C6H4BF3O2 (P21/c): theory against experiment

Volume. Calculations give 9.52 Å³/atom with r2SCAN+rVV10. Experiment gives 10.10 Å³/atom (100 K, diffraction).